| formula | space group | case | functional | remark | result | experiment |
|---|---|---|---|---|---|---|
| SnZrS2Te2 | P3m1 | La_Zr, 1 in 4 | PET-MAD-S 1.6 (machine-learned potential) | doubtful: it includes the strain energy of another functional's geometry | substitutional energy -0.20 eV | - |
| TaHfC2 | R-3m | - | GGA-PBE | - | volume per atom 11.8 Å3/atom | - |
| HfSSe | - | sheet | LDA | - | electron affinity 5.44 eV | - |
| Zr2Ba2N3F3 | P-4m2 | V_F⁰ (4-fold site), 30-atom cell, from the pure elements | GGA-PBE | - | formation enthalpy 5.88 eV | - |
| L12 Au3Ag | Pm-3m | - | r²SCAN | doubtful: it includes the strain energy of another functional's geometry | ΔE_mix vs. Fm-3m Ag and Fm-3m Au -57.81 meV atom⁻¹ | - |
| Ga2InAlS6 | R3 | In_Ga⁰ (site 1 of 2), 30-atom cell, from the pure elements | LDA | - | formation enthalpy 0.06 eV | - |
| LaSH | P4/nmm | (100) surface, 8.1 Å film | HSE06@PBE | - | theoretical Eg^dir 2.245 eV | - |
| L10 CuNi | - | - | GGA-PBEsol | - | formation energy from the elements 0.05 eV per atom | - |
| ZrS2 | P21/c | (010) surface, 6.3 Å film | GGA-PBE | - | VBM depth below vacuum 4.38 eV | ZrS2 (P-3m1): ionisation energy 6.9 eV (single crystal, (001) face, photoemission threshold) |
| In3NAsSb | P3m1 | V_In⁰ (next to 1 As and 3 Sb), 24-atom cell | GGA-PBE | - | near-Fermi-level density of states (DOS, window half-width ≈ 0.4 eV) 0.310 states/eV per atom | - |
| CuCa2O2Br2 | - | V_Ca⁰ in a sheet, 28-atom cell | GGA-PBEsol | doubtful | near-Fermi-level density of states (DOS, window half-width ≈ 0.4 eV) 0.294 states/eV per atom | - |
| GaP | - | In_Ga, 1 in 16 | HSE06@PBE | - | theoretical largest gap near EF 2.261 eV; theoretical highest occupied to lowest unoccupied eigenvalue gap 2.261 eV | undoped GaP (zincblende, F-43m): band gap 2.27 eV (300 K, indirect) |